MACE-MPA-0 (machine-learned potential) run on tetragonal lead titanate (P4mm) finished: volume = 14.4 Å³ per atom; vs measured: volume 12.66 Å³/atom (90 K, diffraction)
PET-OMat-S (machine-learned potential) run on Hg2MgS3 (P3m1) finished: volume = 25.6 Å³ per atom